DFT results

* indium suboxide in Pn3̄m: RPBE density of states N(E) averaged over approximately EF ± 0.2 eV 0.570 states/eV per atom
* Ba1 S3 Ta1 in P6₃/mmc: DFT (r2SCAN) cell volume per atom 24 Å3/atom [experimental value: volume = 23.31 Å³/atom (diffraction)]
* ordered Zr₀.₅Ti₀.₅Ge₀.₅Si₁.₅ in C2: PET-MAD-S 1.6 (machine-learned potential) lowest zone-center optical phonon frequency (negative if imaginary) 108.1 cm⁻¹
* tungsten trioxide in P4/nmm, -0.5% biaxial strain in the (100) plane: PBE+SOC average electron effective mass 0.24 m₀ [experimental value: unstrained WO3 (P21/c): electron mass = 0.9 m_e (298 K, approximate value)]
* zirconium disulfide, two-dimensional (2D) nanosheet, +2.4% uniaxial strain in its plane, at right angles to a shortest lattice vector: DFT (LDA) lowest zone-center optical phonon frequency (negative if imaginary) 153.8 cm⁻¹
* Al2 C1 Cd1 Si1 in P3m1, at 3 GPa: DFT (LDA) density of states N(E) averaged over approximately EF ± 0.2 eV 0.352 states/eV per atom
* copper antimony disulfide in C2/c: DFT (PBE) cell volume per atom 22 Å3/atom [experimental value: CuSbS2 (Pnma): volume = 20.70 Å³/atom (diffraction)]
* copper(I) iodide in P3m1: hybrid DFT (HSE06) calculated Eg 2.8 eV [experimental value: CuI (F-43m): band gap = 2.95 eV (298 K)]
* Cd1 Cu2 Te4 Ti1 in I4̄2m: DFT (PBE) reciprocal of the direction-averaged inverse hole effective mass 0.467 m₀
* zinc metastannate in R3c, -3.6% biaxial strain in the (0001) plane: DFT (PBE) cell volume per atom 11 Å3/atom
* O5 V1 W1 in Amm2, on the lattice of SnWO5: PW91 calculated Eg 0.0 eV
* C2 Hg1 Pb1 Ti4 in P6̄m2, -1% biaxial strain in the (11-20) plane: DFT (PBEsol) density of states N(E) averaged over approximately EF ± 0.2 eV 0.406 states/eV per atom, energy relative to the unstrained structure 2.782 meV atom⁻¹, half-trace of the in-plane stress tensor (compression negative) -3.081 GPa